First-principles data

Formula	Symmetry	System	measured	Functional	Result
ordered Ba0.9Sr0.1TiO3	P4, tetragonal	-	-	DFT (PBE)	high-frequency dielectric constant ε∞ 5.82
Sr4V2O4(Se2O5)(SeO3)4	Fdd2, orthorhombic	r2SCAN-optimized structure	band gap = 2.66 eV (powder, UV-vis diffuse reflectance)	HSE06 with spin-orbit coupling	calculated bandgap energy 4.1 eV